crystal  space group  theory  magnetization M [Bohr magnetons per atom]  expt.
PdCo  P-3m1  DFT-PBEsol  1.06  PdCo (alloy, Fm-3m): saturation moment per atom = 1.165 μB (magnetic induction)